## monoclinic ordered Hf0.5Zr0.5S2 (#12), atomically thin sheet, 3 layers
PBE+D3(BJ) results
ionization potential: 6.3 eV

## zincblende aluminum antimonide(1 1 0) surface, 17.6 Å film
DFT-PBE results
ionization potential: 4.8 eV
measured: ionisation energy = 5.22 eV ((110) face)